Computed values

compound, symmetry, system, theory, remark, result, observed
monoclinic Nb-Pd compound NbPd, #12, -, DFT (r2SCAN), -, mean density of states in a window of roughly ±0.2 eV centred on E_F 0.714 states/eV per atom; avg. Fermi velocity v_F 4.270 10⁵ m/s, -
(001)-oriented tetragonal Mg-In compound MgIn₈ surface, #139, film thickness 9.8 Å, hybrid DFT (HSE06), doubtful, surface energy 0.34 J/m², -
Ag3CuIn, Pnma, -, DFT-PBEsol, -, mean density of states in a window of roughly ±0.4 eV centred on E_F 0.270 states/eV per atom; isotropic shear modulus μ (Hill approximation) 21.36 GPa; Young's modulus E in the Hill approximation 60.22 GPa; ν_VRH 0.409; longitudinal acoustic velocity (polycrystalline average) 3.716 km s⁻¹; transverse acoustic velocity v_T in polycrystalline form 1.455 km s⁻¹, -
tetragonal Sn₂Au₇PdSr₄Ge₆, #121, -, hybrid DFT (HSE06), doubtful: it includes the strain energy of another functional's geometry, formation energy -0.52 eV atom⁻¹, -
rhombohedral La-Ir-Co-Au compound La₆Ir₂CoAu, #146, "lithium dopant on a gold site, 1/4 substitution", PET-MAD-S 1.6 (machine-learned potential), -, substitution energy 1.64 eV, -
monoclinic MnCa₂SbO₆, #12, "neutral antisite calcium on the antimony sublattice, supercell size: 40 atoms", DFT (r2SCAN), not the ground state, average outward movement of the atoms coordinating the defect site 0.246 Å; displacement d_max of the most displaced host atom 0.473 Å, -
monoclinic Mo-Pt-Ni compound MoPt₄Ni₃, #12, "copper dopant on a nickel site (next to 4 Mo and 8 Pt), 1/12 substitution", hybrid DFT (HSE06), -, maximum site-projected spin moment 1.405 Bohr magnetons, -
(100)-oriented tetragonal Ni-Cu compound Ni₄Cu₃ surface, #139, film thickness 3.7 Å, DFT (r2SCAN), -, mean density of states in a window of roughly ±0.2 eV centred on E_F 0.691 states/eV per atom; spin polarisation in the vicinity of the Fermi level -55.44 %; maximum site-projected spin moment 0.893 Bohr magnetons, -
rhombohedral Mg₂PtGaO₆ (magnesium platinum gallium oxide), #146, "neutral oxygen vacancy (site 2 of 2), supercell size: 40 atoms", DFT (r2SCAN), -, average outward movement of the atoms coordinating the defect site 0.148 Å; displacement d_max of the most displaced host atom 0.208 Å, -
ZnTeMoO6, P21212, "sheet, 2 layers", HSE06+D3, -, cleaving energy 0.39 J/m², -
orthorhombic ordered Zr₁.₅Ti₁.₅Au, #25, "neutral antisite zirconium on the gold sublattice (site 1 of 2), supercell size: 32 atoms", r2SCAN+SOC, -, mean density of states in a window of roughly ±0.4 eV centred on E_F 1.091 states/eV per atom, -
tetragonal Sr₂Ba₂SO₃, #139, -, DFT-PBEsol, -, electron effective mass 0.47 m_0, -
Zr2Pt2GaBi, I-42d, "(110) surface, 11.2 Å film", DFT (r2SCAN), -, EA 3.94 eV, -
rhombohedral AlIn₆As₄Sb₃, #160, "neutral arsenic vacancy (site 1 of 4), supercell size: 42 atoms, reference: pure elements", r2SCAN+D3(BJ)-ATM, doubtful: it includes the strain energy of another functional's geometry, energy of formation 2.65 eV, -
tetragonal SrCaGe (strontium calcium germanide), #129, "(100) surface, film thickness 17.1 Å", PBEsol+D3(BJ), -, IP 2.86 eV, -
La2AsSb, -, "(110) film, about 9 Å thick ({100} on the underlying cubic axes)", hybrid DFT (HSE06), -, mean density of states in a window of roughly ±0.2 eV centred on E_F 0.040 states/eV per atom, -
rhombohedral LiLuTe₂ (lithium lutetium telluride), #166, -, r2SCAN+SOC, -, direction-averaged hole mass m_h (harmonic mean) 0.332 m_0, -
orthorhombic Sc₃PdO (scandium palladium oxide), #63, "nitrogen dopant on an oxygen site, 1/6 substitution", GAM, doubtful: it includes the strain energy of another functional's geometry, substitution energy 2.56 eV, -
tetragonal Ga₂InAs₂Sb, #119, "silicon dopant on a gallium site, 1/10 substitution", DFT (r2SCAN), -, unit-cell parameter a 4.225 Å; lattice constant c 18.00 Å; average distance from the dopant site to its 4 nearest neighbors 2.518 Å; volumetric strain based on volume per atom 0.675 %, -
trigonal PtSeTe, #156, "neutral selenium vacancy (site 2 of 4), supercell size: 36 atoms", rVV10, -, mean density of states in a window of roughly ±0.4 eV centred on E_F 0.431 states/eV per atom, -
rhombohedral InS (indium sulfide), #166, "freestanding sheet, 2-layer stack", DFT (LDA), -, IP 6.29 eV, -
Pd-Au-Al compound PdAuAl₄, -, "(101)-cut slab, t_film ≈ 14 Å, surface ∥ parent {111}_cubic, outermost Al → In", DFT (r2SCAN), -, mean density of states in a window of roughly ±0.2 eV centred on E_F 0.363 states/eV per atom, -
monoclinic HfZrTaTe₆ (hafnium zirconium tantalum telluride), #8, -, HSE06+D3(BJ), -, formation energy -0.77 eV atom⁻¹, -
orthorhombic Ag₂GeTe₃, #36, -, DFT (r2SCAN), -, formation energy -0.09 eV atom⁻¹, -
BaNiRuGe2, I-4m2, "neutral Ru-on-Ni antisite, 25-atom cell, from the pure elements", hybrid DFT (HSE06), doubtful: it includes the strain energy of another functional's geometry, energy of formation 0.14 eV, -
cubic K₄BaU₃O₁₂ (potassium barium uranium oxide), #229, "plutonium dopant on a uranium site, 1/6 substitution", PBEsol+U+D3(BJ), -, total spin magnetic moment of the cell 2 Bohr magnetons; maximum site-projected spin moment 1.942 Bohr magnetons, -
tetragonal Np₃ThO₄Se₄, #107, -, DFT-PBEsol, -, maximum site-projected spin moment 3.185 Bohr magnetons; enthalpy of mixing ΔH_mix from the P4/nmm end members NpOSe and ThOSe 33.37 meV per atom, -
orthorhombic Y₃WO₇ (yttrium tungsten oxide), #20, "neutral oxygen vacancy (site 2 of 5), supercell size: 44 atoms, reference: pure elements", WC, doubtful: it includes the strain energy of another functional's geometry, energy of formation 2.96 eV, -
triclinic CdLiBO₃, #2, -, PET-OMAD-S (machine-learned potential), -, cell volume per atom 11.0 Å3/atom, volume 10.99 Å³/atom (diffraction)
Ca3MgS3O, Amm2, -, DFT (r2SCAN), -, electron effective mass 0.51 m_0, -
IrO2, -, "(100) film, about 9 Å thick, with Se for the outermost O", DFT-PBEsol, -, mean density of states in a window of roughly ±0.2 eV centred on E_F 0.594 states/eV per atom, -
rhombohedral BaBi₂Al₂O₇ (barium bismuth aluminum oxide), #155, -, hybrid DFT (HSE06), -, unit-cell parameter a 5.524 Å; lattice constant c 24.28 Å, -